Calculated properties

HgMg<sub>2</sub>Te<sub>2</sub>Se (No. 36) by G0W0@r2SCAN (with r2SCAN's spin-orbit coupling added) -> calculated spin-orbit-corrected G0W0 minimum direct gap 2.43 eV, calculated G0W0+SOC direct–fundamental gap difference 0.00 eV
Mn2Pd3Sn (C2/m), (101) surface by r²SCAN -> work function 4.16 eV
Ti<sub>4</sub>Cu<sub>3</sub>CaO<sub>12</sub> (No. 204), u: 9.0, double counting: fixed, kelvin: 600 by r2SCAN+DMFT at 600 K with U = 9 eV and a fixed double counting -> percentage of magnetic-ion-derived states at the poorer edge of the DMFT gap E<sub>g</sub>, reported as 0 if E<sub>g</sub> is zero or set by a wide band 33 %
Ir<sub>3</sub>Ba<sub>4</sub>O<sub>10</sub> (No. 64) by r²SCAN (remark: the magnetic order is undecided) -> magnetization M 0.06 Bohr magnetons per atom
BiTa2O6F (Imma) by r²SCAN -> magnetization M 0.00 Bohr magnetons per atom
SnNi<sub>2</sub>P (No. 62) by r²SCAN -> magnetization M 0.00 Bohr magnetons per atom
RaPd2P4 (I4/mmm) by r²SCAN -> shear modulus of elasticity 29 GPa, E 78 GPa
calcium titanate-type Al<sub>2</sub>MgO<sub>4</sub> by AFQMC on the volume (with the RPA's size correction) -> bulk modulus K calculated with AFQMC 208 GPa, V<sub>AFQMC</sub> 8.58 Å³/atom, ΔV/V (AFQMC − DFT) 0.7 % [experiment: bulk modulus 219 GPa (powder, synchrotron X-ray diffraction in a diamond anvil cell); Al2MgO4 (Fd-3m): volume 9.87 Å³/atom (diffraction)]
TaMg<sub>2</sub>N<sub>3</sub> (No. 36) by the RPA on two polymorphs (on r2SCAN's orbitals) -> energy above the other polymorph in the random phase approximation 79 meV per atom
InPt<sub>2</sub>Y<sub>2</sub> (No. 127), compare: mixture by BEEF-vdW -> E<sub>f</sub> (BEEF-vdW) -1.081 eV atom⁻¹, BEEF-vdW ensemble standard deviation of the formation energy 0.146 eV atom⁻¹, ensemble spread of the energy of decomposition into competing phases 16 meV per atom, ensemble fraction with E < E(competing-phase mixture) 32 %
pilsenite (Bi4Te3) (R-3m) by r2SCAN+D4 -> calculated energy gap 0.00 eV
ScF3 (Pm-3m) by r²SCAN -> shear modulus of elasticity 44 GPa, E 115 GPa
Ba8Y4CuMo3O24 (I4/mmm) by r2SCAN+U+rVV10 -> formation enthalpy -3.00 eV atom⁻¹
Mn2Pd3 (Cmmm), (401) surface by r²SCAN -> surface formation energy 1.78 J/m^2
LaLi<sub>4</sub>P<sub>2</sub> (10-11) surface (No. 166) by r²SCAN -> work function 1.71 eV
half-Heusler BiNiSc by the RPA on a second structure type (on r2SCAN's orbitals) -> relative energy of the ZrBeSi-type phase in the random-phase approximation 271 meV per atom, absolute energy difference with respect to the ZrBeSi-type polymorph in the random-phase approximation 271 meV per atom
LiSb3O4Cl2 (Amm2) by HSE06 -> calculated energy gap 2.91 eV
Co<sub>5</sub>Mn<sub>24</sub> (No. 5) by r²SCAN -> shear modulus of elasticity 56 GPa, E 138 GPa
PbRu<sub>2</sub>Ce<sub>2</sub> (No. 65) by r²SCAN -> formation enthalpy -0.49 eV atom⁻¹
Ag2MnSiSe4 (Pc) by r²SCAN -> formation enthalpy -0.50 eV atom⁻¹
PtAgO<sub>2</sub> (No. 10) by HSE06 -> calculated energy gap 1.78 eV
GaAuO<sub>2</sub> (No. 194) by HSE06 -> calculated direct band gap 2.69 eV, calculated E<sub>gap</sub> with SO coupling 0.98 eV
Bi<sub>2</sub>SrO<sub>4</sub> (No. 12) by r²SCAN -> formation enthalpy -1.85 eV atom⁻¹
WTaO<sub>5</sub> (No. 15) by r²SCAN -> volume per atom 12.1 Å³/atom
LaNiAs2 (P4/nmm), (101) surface, no spin by r2SCAN+rVV10 -> work function 4.26 eV
BaSc<sub>2</sub>Se<sub>4</sub>O<sub>12</sub> (No. 2) by r2SCAN+rVV10 -> crystal density 4.17 g/cm^3, E<sub>compound</sub> − E<sub>competing</sub> phases -23 meV per atom, E<sub>coh</sub> 4.96 eV atom⁻¹
Fe<sub>3</sub>Ti<sub>5</sub> (No. 229) by r²SCAN -> largest atomic magnetic moment 2.09 μ_B, volume magnetization μ<sub>0M</sub> 0.13 T, Fermi-level spin polarization magnitude 36.1 %
V<sub>2</sub>SiO<sub>5</sub> (No. 141) by HSE06 -> volume per atom 11.2 Å³/atom
TiHf<sub>3</sub>N<sub>4</sub> (No. 65) by r²SCAN -> volume per atom 11.1 Å³/atom
SnTiSb (No. 70) by r²SCAN -> bulk modulus 91 GPa
β-B<sub>2</sub>O<sub>3</sub> (No. 36), compare: structure by BEEF-vdW -> E<sub>f</sub> (BEEF-vdW) -2.294 eV atom⁻¹, BEEF-vdW ensemble standard deviation of the formation energy 0.222 eV atom⁻¹, standard deviation σ of ΔE vs. the lower-energy crystal structure in the trial report 44 meV per atom, fraction of the ensemble placing it below the lower-energy structure in its trial report 6 % [experiment: B2O3 (phase not stated): formation enthalpy -2.6193 eV/atom (298 K)]
Zn<sub>2</sub>Au<sub>4</sub>Sc<sub>3</sub> (1 1 0) surface (No. 139) by r²SCAN -> surface formation energy 1.02 J/m^2